DFT results

CsRe6Se8I3 (P21/c); r²SCAN+rVV10; mean atomic volume: 28.3 Å³/atom; vs experiment: volume 28.14 Å³/atom (diffraction)
BaIrAgH6 (F-43m); r2SCAN meta-GGA; mean atomic volume: 12.3 Å³/atom
Nd2SiI2 (R-3m); HSE06+D3; mean atomic volume: 33.2 Å³/atom
Li5NbO5 (C2/c); r2SCAN meta-GGA; mean atomic volume: 10.3 Å³/atom
CuHg2InSe4 (Cm); r2SCAN meta-GGA; mean atomic volume: 26.9 Å³/atom
Pd15P2 (R-3); r2SCAN meta-GGA; mean atomic volume: 15.0 Å³/atom; vs experiment: volume 14.65 Å³/atom (diffraction)
BaCaTi2O6 (Amm2); r2SCAN meta-GGA; mean atomic volume: 12.7 Å³/atom
BaDy2Te4 (Pnma); r2SCAN meta-GGA; mean atomic volume: 35.8 Å³/atom; vs experiment: volume 35.06 Å³/atom (diffraction)
MgNi7C32O32 (R3); r²SCAN+rVV10; mean atomic volume: 15.8 Å³/atom
CdInPSe (R3m); r2SCAN meta-GGA; mean atomic volume: 27.1 Å³/atom
ZnIn2GeN4 (Pmn21); r²SCAN+rVV10; mean atomic volume: 13.3 Å³/atom
monoclinic zinc tungstate; HSE06+D3; mean atomic volume: 10.8 Å³/atom; vs experiment: volume 11.07 Å³/atom (293 K, diffraction)
Sr3TcO6 (P21/c); r2SCAN meta-GGA; mean atomic volume: 14.6 Å³/atom
LiAu3Ga (P21/m); r2SCAN meta-GGA; mean atomic volume: 16.9 Å³/atom
tetragonal calcium titanate (I4/mcm); r²SCAN+rVV10; mean atomic volume: 11.1 Å³/atom; vs experiment: volume 11.76 Å³/atom (298 K, diffraction)
WC-type vanadium nitride (P-6m2); r2SCAN meta-GGA; mean atomic volume: 8.5 Å³/atom; vs experiment: VN (Fm-3m): volume 8.82 Å³/atom (293 K, diffraction)
Hg2CdSeS2 (Cmc21); r2SCAN meta-GGA; mean atomic volume: 26.9 Å³/atom
MgBe2N2 (P-3m1); r2SCAN meta-GGA; mean atomic volume: 7.6 Å³/atom; vs experiment: volume 7.70 Å³/atom (diffraction)
Zr3Ni4Si4 (Immm); r2SCAN meta-GGA; mean atomic volume: 14.2 Å³/atom
K2MgSnTe4 (I-42m); HSE06 hybrid DFT; mean atomic volume: 35.0 Å³/atom
double perovskite LiBa2OsO6; r2SCAN meta-GGA; mean atomic volume: 13.3 Å³/atom; vs experiment: volume 13.31 Å³/atom (diffraction)
Y3Zn2Al3 (Cmcm); r2SCAN meta-GGA; mean atomic volume: 21.5 Å³/atom
Zr7GeO16 (P1); r2SCAN meta-GGA; mean atomic volume: 11.6 Å³/atom
CuAlOSe (P21/c); r2SCAN meta-GGA; mean atomic volume: 16.2 Å³/atom